Compound & Symmetry & System & expt. & Method & Remark & Volume per atom [Å³/atom] \\
\hline
Zr-Ga compound ZrGa$_{8}$ & #139 & - & - & DFT-LDA & - & 17 \\
SrCaPt$_{3}$O$_{8}$ (strontium calcium platinum oxide) & #160 & [11$\bar{2}$0] axis strained uniaxially by -1.6% & - & PET-OMAD-S (machine-learned potential) & - & 14 \\
GaAlO$_{3}$ (gallium aluminum oxide) & #155 & -1% (0001) biaxial strain & - & MACE-MPA-0 (machine-learned potential) & - & 9 \\
WMoS4 & P-6m2 & -2% uniaxial strain along [11-20] & - & PET-OMAD-S+D3(BJ) (machine-learned potential) & - & 16 \\
GeSiC2 & P-4m2 & - & - & GFN1-xTB (tight binding) & - & 12 \\
Ti-Ta-Ir-Co compound TiTa$_{2}$IrCo$_{8}$ & #8 & +1% (001) biaxial strain & - & GGA-PBE & - & 12 \\
ordered Sn$_{0.25}$Si$_{0.25}$Ge$_{0.5}$ & #8 & - & - & PET-OMat-S+D3(BJ) (machine-learned potential) & - & 25 \\
Li$_{2}$PbZrSe$_{4}$ (lithium lead zirconium selenide) & #25 & - & - & GGA-PBEsol & - & 23 \\
PdNi$_{3}$Ge$_{4}$ (palladium nickel germanide) & #6 & -2.4% (010) biaxial strain & - & PET-OMat-S (machine-learned potential) & - & 14 \\
ordered InP$_{0.75}$Sb$_{0.25}$ & #160 & - & - & GGA-PBE & - & 29 \\
ordered Hf$_{0.75}$Zr$_{0.25}$S$_{2}$ & #12 & [001] axis strained uniaxially by +3% & - & PBE+D3(BJ) & - & 22 \\
rock-salt CrN & Fm-3m & - & volume 8.92 Å³/atom (diffraction) & MACE-MPA-0 (machine-learned potential) & not the ground state & 9 \\
GeSi$_{3}$C$_{3}$Sn & #156 & - & - & GFN1-xTB (tight binding) & - & 14 \\
Sr$_{2}$ScTaO$_{6}$ (strontium scandium tantalum oxide) & #148 & - & - & SevenNet-l3i5 (machine-learned potential) & - & 13 \\
ZrTiSi4 & F222 & - & - & SCAN & - & 15 \\
YSc$_{4}$N$_{5}$ (yttrium scandium nitride) & #71 & - & - & r²SCAN & - & 12 \\
B32 LiGa & - & - & volume 14.67 Å³/atom (diffraction) & GGA-PBE & - & 16 \\
TiSiC$_{2}$ & #8 & - & - & PET-OMat-S (machine-learned potential) & - & 12 \\
tsumoite (BiTe) & - & - & volume 33.89 Å³/atom (diffraction) & GFN1-xTB (tight binding) & - & 31 \\
Ge$_{2}$SiC & #160 & - & - & GGA-PBE & - & 16 \\
Fe2Pt3Pd3 & P4mm & -1.5% biaxial strain in the (001) plane & - & GGA-PBE & - & 15 \\
BeZnS$_{2}$ (beryllium zinc sulfide) & #160 & +3% (0001) biaxial strain & - & GGA-PBEsol & - & 17 \\
PbAl4 & R-3m & - & - & PET-OMat-S (machine-learned potential) & - & 21 \\
NbW$_{2}$MoS$_{8}$ (niobium tungsten molybdenum sulfide) & #25 & -1% (010) biaxial strain & - & PBE+D3(BJ) & - & 17 \\